Experimentally, MnSb2O6 (P-31m) has a volume of 12.16 Å³/atom (298 K, diffraction). With r2SCAN+U, we obtain for MnSb2O6 (P-31m) a mean atomic volume of 12.2 Å³ per atom.
Calculations on orthorhombic Sc2Te3 (No. 71) with r2SCAN+rVV10 yield a magnetic moment of 0.00 μB/atom.
Calculations on cubic CoSeS (No. 198) with the RPA on formation and cohesion (on r2SCAN's orbitals) yield a RPA cohesive energy of 3.46 eV/atom.
Calculations on monoclinic Ga2Se5 (No. 12) with vdW-DF3-opt2 yield a magnetic moment of 0.00 μB/atom.